Computed values

SrNi2As2 (I4/mmm), +3% biaxial strain in the (001) plane by r²SCAN → cell volume per atom 18.1 Å³/atom
SnGeHf2O6, sheet, +1% biaxial strain in its plane by PBEsol → calculated minimum direct band gap 3.436 eV
rhombohedral Fe3TeO6 (R-3, No. 148) by PBE+U → E_f -1.59 eV per atom
rhombohedral Ga2PCl (R-3m, No. 166) by PET-OMAD-S (machine-learned potential) → cell volume per atom 19.4 Å³/atom
hexagonal WMo2ReS8 (P-6m2, No. 187), -1.2% biaxial strain in the (0001) plane by PBE+D3(BJ) → unit-cell parameter a 3.109 Å, unit-cell parameter c 24.17 Å, density 6.717 g/cm³, average nearest-neighbour interatomic distance 2.396 Å, smallest first-neighbour distance of molybdenum 2.392 Å, maximum first-shell bond length around molybdenum 2.393 Å
trigonal Hg2ZnSTe2 (P3m1, No. 156) by PET-OMat-S (machine-learned potential) (remark: without LO-TO splitting) → ω_max(Γ) 238 cm-1
TaSbV2O10 (Pm) by PBE (remark: doubtful) → hole eff. mass (directional harmonic avg.) 2.655 m_0
CdI2-type HfSe2, +1.2% shear strain between [11-20] and [0001] by r2SCAN+rVV10 → calculated electronic band gap 0.54 eV [measured: unstrained HfSe2 (P-3m1): band gap 1.1 eV]
cubic Cs4ZnCl6 (Im-3m, No. 229), +1.5% uniaxial strain along [001] by HSE06@PBE → calculated minimum direct band gap 5.340 eV
hcp Tl by revPBE+D3(BJ) (remark: without LO-TO splitting) → ω_max(Γ) 95 cm-1
cubic BaTiO3 (Pm-3m) by MS2 (remark: doubtful) → hole eff. mass (directional harmonic avg.) 1.163 m_0
LiCrS2 (C2/m), +0.8% biaxial strain in the (001) plane by PBEsol → cell volume per atom 15.1 Å³/atom [measured: unstrained LiCrS2 (P-3m1): volume 15.57 Å³/atom (diffraction)]
monoclinic KRbY2Cd2As4 (Cm, No. 8), +3% biaxial strain in the (001) plane by PET-OMAD-S+D3(BJ) (machine-learned potential) → cell volume per atom 26.0 Å³/atom
Cu (Fm-3m) by PBEsol → elastic tensor component C44 96.70 GPa, Poisson's ratio (Hill) 0.338, longitudinal acoustic velocity (polycrystalline average) 5.185 km s⁻¹, polycrystalline shear wave velocity 2.567 km s⁻¹, θD^el 382.9 K [measured: C44 75 GPa (single crystal, 300 K), Poisson's ratio 0.343 (annealed), longitudinal speed of sound 5.01 km/s (approximate), transverse speed of sound 2.27 km/s (approximate), Debye temperature 320 K (approximate, rounded value)]
orthorhombic HfZrNb2Si4 (Pmmm, No. 47), at 9 GPa by PBEsol → density of states N(E) averaged over approximately EF ± 0.2 eV 0.488 states/eV per atom
Bi2CuSn (Pm) by PBEsol → E_f 0.11 eV per atom
Rb2Se5 (P212121) by PBEsol+D3(BJ) (remark: doubtful: the k-points may have missed a band edge, or a crossing of bands) → conduction-band effective mass 1.02 m_0
orthorhombic ordered Hf0.75Ti0.25O2 (Pmm2, No. 25) by LDA → E_f -3.80 eV per atom
trigonal Ti4Al2CN (P-3m1, No. 164) by AM05 → density of states at the Fermi level 0.498 states/eV per atom
1T-SnSe2, +3.6% shear strain between [1-100] and [0001] by LDA (remark: doubtful) → conduction-band effective mass 0.29 m_0 [measured: unstrained SnSe2 (trigonal, P-3m1): electron mass 2.9 m_e (density-of-states)]
orthorhombic Ti2NbN3 (Immm, No. 71), +1.5% uniaxial strain along [100], other dimensions held by PBE → average nearest-neighbour interatomic distance 2.141 Å, smallest first-neighbour distance of titanium 2.134 Å, maximum first-shell bond length around titanium 2.165 Å
trigonal Zr4S2Se3Te3 (P3m1, No. 156) by PBE+D3(BJ) (remark: without LO-TO splitting) → ω_max(Γ) 307 cm-1
rhombohedral GeSi6C7 (R3m, No. 160), on the lattice of SnSi6C7 by r²SCAN → conduction-band effective mass 0.42 m_0
rhombohedral Sb2VFeO6 (R3, No. 146) by PBEsol (remark: not the ground state) → density 6.006 g/cm³, average nearest-neighbour interatomic distance 1.956 Å, unit-cell parameter a 5.580 Å, unit-cell parameter c 13.73 Å, mean distance d_avg of the 6 nearest atoms from the V site 1.970 Å